Computed values

BaI<sub>2</sub> (barium diiodide) (Fm-3m, no. 225) by DFT-r2SCAN → volume 48.0 Å³/atom; vs experiment: BaI2 (Pnma): volume 42.18 Å³/atom (diffraction)
ScAlO3 perovskite (Pnma), compare: mixture by RPBE against the same mixture → energy in RPBE above the mixture of its competing phases 44 meV per atom
Ag3NbS4 (I-42m) by DFT-r2SCAN → volume 23.5 Å³/atom
AgCuS (copper silver sulfide) (Cmcm, no. 63), neutral Ag-site vacancy (V<sub>Ag</sub>), Ag-rich conditions by DFT-r2SCAN → defect formation energy -0.34 eV
CdBrCl (Pna21), interstitial H by r2SCAN+rVV10, against HSE06's band edges → defect's acceptor level, above the valence-band top 3.21 eV
AgOF (P2<sub>1</sub>/c, no. 14) by DFT-HSE06 → calculated least direct gap 1.21 eV
cooperite (platinum monosulfide) by DFT-r2SCAN → volume 18.7 Å³/atom; vs experiment: volume 18.36 Å³/atom (diffraction)
Rb2Sn2O3 (I213) by DFT-r2SCAN → net moment 0.00 μB/atom
TlBaOBr (C2/m) by an optimally tuned hybrid with spin-orbit coupling → calculated band gap 3.46 eV
Nd<sub>4</sub>Ni<sub>2</sub>PbSb<sub>3</sub> (R3m, no. 160) by DFT-r2SCAN → volume 27.3 Å³/atom
Sr2ThC6 (P-1), (021) surface by r2SCAN+rVV10 → surface energy 0.75 J/m2
AgSnF<sub>7</sub> (P-1, no. 2) by rev-vdW-DF2 → density 4.52 g/cm³, energy above competing phases 35 meV/atom